Computed values

Task: estimate the r2SCAN meta-GGA result for Mn4RhS8 in C2/m (remark: may be too low, without LO-TO splitting).
Answer: highest lattice vibrational frequency 364 cm^-1

Q: What does r2SCAN meta-GGA give for wurtz-stannite Cu2FeS4Si?
A: The highest lattice vibrational frequency is 525 cm^-1, the ω_LO,max at Γ is 524 cm^-1, the average phonon frequency ⟨ω⟩ is 239 cm^-1, the first-moment Debye temperature is 459 K, the max. phononic bandgap width is 106 cm^-1 and the E_ZPE is 44.5 meV per atom.

Task: estimate the r2SCAN+rVV10 result for MgPRb in P4/nmm.
Answer: highest lattice vibrational frequency 361 cm^-1, ω_LO,max at Γ 361 cm^-1, average phonon frequency ⟨ω⟩ 182 cm^-1, first-moment Debye temperature 349 K, max. phononic bandgap width 0 cm^-1 and E_ZPE 33.8 meV per atom

Task: estimate the r2SCAN meta-GGA result for magnesium pyrovanadate in C2/m.
Answer: highest lattice vibrational frequency 1031 cm^-1, ω_LO,max at Γ 1030 cm^-1, average phonon frequency ⟨ω⟩ 404 cm^-1, first-moment Debye temperature 774 K, max. phononic bandgap width 124 cm^-1 and E_ZPE 75.1 meV per atom

Q: What does r2SCAN+U give for manganese orthovanadate in Cmce?
A: The highest lattice vibrational frequency is 894 cm^-1, the ω_LO,max at Γ is 894 cm^-1, the average phonon frequency ⟨ω⟩ is 364 cm^-1, the first-moment Debye temperature is 699 K, the max. phononic bandgap width is 188 cm^-1 and the E_ZPE is 67.8 meV per atom.

Task: estimate the r2SCAN meta-GGA result for BCl2O3RbZn2 in R32.
Answer: highest lattice vibrational frequency 1336 cm^-1, ω_LO,max at Γ 1322 cm^-1, average phonon frequency ⟨ω⟩ 351 cm^-1, first-moment Debye temperature 673 K, max. phononic bandgap width 287 cm^-1 and E_ZPE 65.2 meV per atom

Q: What does r2SCAN meta-GGA give for Ba3Al4O9 in P-1?
A: The highest lattice vibrational frequency is 890 cm^-1, the ω_LO,max at Γ is 890 cm^-1, the average phonon frequency ⟨ω⟩ is 388 cm^-1, the first-moment Debye temperature is 745 K, the max. phononic bandgap width is 35 cm^-1 and the E_ZPE is 72.2 meV per atom.

Task: estimate the r2SCAN meta-GGA result for CdZn3S4 in P-43m.
Answer: highest lattice vibrational frequency 332 cm^-1, ω_LO,max at Γ 329 cm^-1, average phonon frequency ⟨ω⟩ 202 cm^-1, first-moment Debye temperature 388 K, max. phononic bandgap width 63 cm^-1 and E_ZPE 37.6 meV per atom

Q: What does r2SCAN meta-GGA give for FeSTe in Pmn21?
A: The highest lattice vibrational frequency is 394 cm^-1, the ω_LO,max at Γ is 394 cm^-1, the average phonon frequency ⟨ω⟩ is 233 cm^-1, the first-moment Debye temperature is 448 K, the max. phononic bandgap width is 15 cm^-1 and the E_ZPE is 43.4 meV per atom.

Task: estimate the r2SCAN meta-GGA result for Ge4Ir in P3121.
Answer: highest lattice vibrational frequency 270 cm^-1, average phonon frequency ⟨ω⟩ 160 cm^-1, first-moment Debye temperature 306 K, max. phononic bandgap width 0 cm^-1, E_ZPE 29.7 meV per atom and specific heat at constant volume at 298 K 0.245 J g⁻¹ K⁻¹
In the lab, Ge4Ir (P3121) shows a Debye temperature of 362 K (single crystal, calorimetric, low-temperature specific heat).

Task: estimate the r2SCAN meta-GGA result for Ga4As3P in P-43m.
Answer: highest lattice vibrational frequency 357 cm^-1, ω_LO,max at Γ 355 cm^-1, average phonon frequency ⟨ω⟩ 198 cm^-1, first-moment Debye temperature 381 K, max. phononic bandgap width 60 cm^-1 and E_ZPE 36.9 meV per atom

Task: estimate the r2SCAN meta-GGA result for spinel sodium tungstate.
Answer: highest lattice vibrational frequency 942 cm^-1, average phonon frequency ⟨ω⟩ 345 cm^-1, first-moment Debye temperature 662 K, max. phononic bandgap width 422 cm^-1, E_ZPE 64.2 meV per atom and specific heat at constant volume at 298 K 0.463 J g⁻¹ K⁻¹